- orthorhombic Sn₂CSi₅ (#35): DFT-PBEsol theoretical electronic gap between occupied and empty levels 0.000 eV
- tetragonal Pd₃Cu (#139): MEAM (force field) V/N 14 Å^3/atom
- monoclinic HfPtS₂Se₂ (#6): r²SCAN+D3(BJ) lattice parameter along the a axis 5.955 Å, lattice constant b 3.653 Å, unit cell dimension c 6.013 Å
- trigonal LiGaS₂ (#164): rSCAN average electron effective mass 0.39 m0
- hexagonal Na₃Bi (#194): LAK (remark: doubtful: the gap is so narrow that the bands may be crossed or inverted) theoretical minimum direct band gap 0.046 eV; vs observed: Na3Bi (bilayer (two triple layers), (001) oriented, P63/mmc): band gap = 0.41 eV (few layers, film, 2 layers, 5 K, scanning tunnelling spectroscopy)
- tetragonal Rb₄HCl₃ (#123), (110)-oriented surface, 12.9 Å thick film: PBE+D3(BJ) (remark: doubtful: it includes the strain energy of another functional's geometry) surface energy 0.2 J m-2
- monoclinic ScCu₃In₂O₆ (#12), (010)-oriented surface, 4.9 Å thick film: DFT-PBEsol surface energy 1.0 J m-2
- monoclinic HfTiSi₄ (#12), (001)-oriented surface, 7.2 Å thick film: DFT-PBE surface energy 1.6 J m-2
- tetragonal K₄I₂BrCl (#139): DFT-PBEsol V/N 33 Å^3/atom
- rhombohedral Cd₅SSe₂Te₂ (#160): Stillinger-Weber (force field) (remark: without LO-TO splitting) highest phonon wavenumber at q = 0 (without LO–TO splitting) 345 cm^-1
- β-Cr₂N (#162): DFT (LDA) average DOS within approximately ±0.4 eV of the Fermi level 1.028 states/eV per atom
- corundum-type In₂O₃, (101̄1)-oriented surface, 4.6 Å thick film: DFT-PBE surface energy 1.0 J m-2